Within PBE, SbGaAs2 (space group P-4m2) is found to have a ρ_calc of 4.884 g/cm^3, a mean distance to the closest neighbouring atom of 2.599 Å, a unit-cell parameter a of 4.203 Å, a length of lattice vector c of 6.570 Å and a mean bond length between the Sb site and its 4 nearest neighbours of 2.824 Å.
Within PET-OMat-S+D3(BJ) (machine-learned potential), tetragonal barium tetrafluorostannate is found to have a V/N of 17.5 Å³/atom.
rhombohedral BTO (biaxial ε∥ = -1%, (0001) plane) was studied in HSE06, where its calculated bandgap energy equals 3.94 eV. As measured, unstrained BaTiO3 (P4mm) has a band gap of 3.55 eV (polycrystal, optical band gap).
SrGeCO (space group P3m1) was studied in rSCAN, where its V/N equals 19.1 Å³/atom.
A two-dimensional (2D) nanosheet of ordered SnS0.75Se0.25 (+2.25% in-plane biaxial strain) was studied in RPBE, where its electron affinity equals 3.10 eV.
ZnPbSSe (space group P3m1) was studied in MACE-MPA-0 (machine-learned potential), where its ΔEf equals -0.50 eV per atom.
Within HSE06@PBE, SnZrSrBaO6 (space group F-43m) (+2.4% equibiaxial strain in (001), other strain components zero) is found to have a calculated Eg^dir of 5.561 eV.
ordered Ta2.5Nb2.5Si3 (space group I-4) was studied in AM05 (remark: doubtful: it includes the strain energy of another functional's geometry), where its ΔEf equals -0.73 eV per atom.